Calculated properties

rock-salt PZr; DFT (PBE); volume: 18.5 Å³/atom [observed: volume = 18.30 Å³/atom (diffraction)]
CrPtTe$_{4}$ (space group P2/m), at 8 GPa; DFT (r2SCAN); magnetic moment: 0.47 μB/atom
ordered PbZr$_{0.5}$Ti$_{0.5}$O$_{3}$ (space group Pmm2), -2.4% biaxial strain in the (010) plane; DFT (LDA); volume: 12.8 Å³/atom
AgCuPd$_{2}$ (space group Fm$\bar{3}$m); DFT (PBE); calculated band gap: 0.00 eV
Ca3Au8 (space group Im-3m), at 1.5 GPa; DFT (r2SCAN); lattice constant a: 9.881 Å; density: 11.68 g/cm³; mean distance to the nearest neighbour: 2.838 Å; shortest distance from Ca to its first shell of neighbours: 3.094 Å; longest distance from Ca to its first shell of neighbours: 3.517 Å; change in volume: -2.200 %
NTiZr (space group Cmmm), +1% uniaxial strain along [010]; DFT (LDA); density of states within about 0.2 eV of the Fermi level: 0.574 states/eV per atom
ordered W$_{0.5}$Mo$_{0.5}$S$_{1.75}$Se$_{0.25}$ (space group Cm); rev-vdW-DF2; hole mass (harmonic mean over directions): 0.683 m_e
RuIr (space group P4/mmm); DFT (r2SCAN); formation energy: -0.02 eV/atom
Co$_{2}$Ga$_{9}$RuTm$_{2}$ (space group Cmcm); DFT (PBE); volume: 16.0 Å³/atom
N$_{5}$NbTi$_{4}$ (space group I4/mmm); MACE-MPA-0 (machine-learned potential); lowest optical phonon at the zone centre (negative if imaginary): 88.71 cm⁻¹
Cu$_{3}$Mn$_{2}$Ni$_{3}$ (space group P4mm); PET-OMat-S (machine-learned potential); shear modulus (Hill average): 65.58 GPa; Young's modulus (Hill average): 171.1 GPa; elastic constant C11: 198.8 GPa; elastic constant C12: 114.7 GPa; elastic constant C13: 124.3 GPa; elastic constant C33: 187.2 GPa
Ga3As2Sb (space group Imm2); DFT (r2SCAN); calculated smallest direct gap: 0.486 eV
Li2InPb (space group Fm-3m), +2% biaxial strain in the (001) plane; DFT (PBE) (remark: doubtful: the k-mesh, or the interpolation on it, may be too coarse); density of states within about 0.2 eV of the Fermi level: 0.375 states/eV per atom; mean Fermi velocity: 10.64 10⁵ m/s
simple cubic Ge (space group Pm-3m); MS2; volume: 18.8 Å³/atom [observed: Ge (Fd-3m): volume = 22.64 Å³/atom (298 K, diffraction)]
Co$_{4}$GaGe$_{3}$ (space group Pmc2$_{1}$), at 3 GPa; DFT (PBE); density of states within about 0.4 eV of the Fermi level: 0.814 states/eV per atom
AlGa$_{2}$N$_{3}$ (space group Immm), +0.5% uniaxial strain along [001]; optB88-vdW; calculated smallest direct gap: 1.241 eV [observed: AlGa2N3 (alloy, P63mc): band gap = 4.09 eV (film, photoluminescence peak)]
CuS$_{2}$Ti (space group P$\bar{3}$m1); DFT (PBEsol); density of states within about 0.2 eV of the Fermi level: 0.638 states/eV per atom; mean Fermi velocity: 3.264 10⁵ m/s
BaCa$_{2}$O$_{9}$Ti$_{3}$ (space group Cmmm); DFT (PBE) (remark: doubtful); hole mass (harmonic mean over directions): 1.191 m_e
Hg$_{2}$MgSTe$_{2}$ (space group Imm2); DFT (PBEsol); density: 6.471 g/cm³; mean distance to the nearest neighbour: 2.659 Å; lattice constant a: 4.466 Å; lattice constant b: 4.476 Å; lattice constant c: 18.30 Å; mean distance from the Mg site to its 4 nearest neighbours: 2.633 Å
Co$_{2}$Zr (space group Fd$\bar{3}$m); DFT (r2SCAN); density of states within about 0.2 eV of the Fermi level: 1.184 states/eV per atom
Ga$_{3}$O$_{6}$Sc (space group Cm), +1% biaxial strain in the (001) plane; DFT (r2SCAN); lattice constant a: 11.28 Å; lattice constant b: 3.086 Å; lattice constant c: 6.444 Å; density: 5.402 g/cm³; mean distance to the nearest neighbour: 1.919 Å; shortest distance from O to its first shell of neighbours: 1.841 Å
YAP (AlO$_{3}$Y), +2% uniaxial strain along [001], other dimensions held; PET-OMat-S (machine-learned potential); energy relative to the unstrained cell: 4.535 meV/atom; uniaxial stress, positive in tension: 6.864 GPa
O$_{4}$ScTa (space group Pnc2), +0.8% uniaxial strain along [001]; DFT (r2SCAN); volume: 11.7 Å³/atom
Ta$_{2}$TiW$_{3}$ (space group P2/m), -1.2% biaxial strain in the (100) plane; DFT (r2SCAN); volume: 16.4 Å³/atom
AsLiO$_{2}$ (space group R$\bar{3}$m); HSE06@PBE; calculated band gap: 2.10 eV
Rh$_{3}$Ru$_{7}$ (space group P3m1), +3% biaxial strain in the (10-10) plane; DFT (PBE); density of states within about 0.2 eV of the Fermi level: 1.050 states/eV per atom
InBNBi (space group Cm); PET-OMat-S (machine-learned potential) (remark: doubtful: it includes the strain energy of another functional's geometry); formation energy: 0.41 eV/atom
NTb (space group Fm$\bar{3}$m), +1.6% uniaxial strain along [111], other dimensions held; DFT (PBE); magnetic moment: 3.02 μB/atom [observed: unstrained NTb (Fm-3m): saturation moment per atom = 4.25 μB (low-temperature saturation moment)]
Rb$_{2}$S$_{3}$ (space group Cmc2$_{1}$); DFT (PBE); hole mass (harmonic mean over directions): 3.386 m_e
Ag$_{2}$Au$_{5}$ (space group R$\bar{3}$m), +0.75% biaxial strain in the (0001) plane; DFT (PBEsol); density of states within about 0.2 eV of the Fermi level: 0.292 states/eV per atom
BrHg$_{2}$P (space group R3m), on the lattice of Hg2PI; PBE+D3(BJ); calculated band gap: 0.00 eV
CuF$_{4}$Sb (space group Cmmm), at 8 GPa; PW91; calculated band gap: 0.00 eV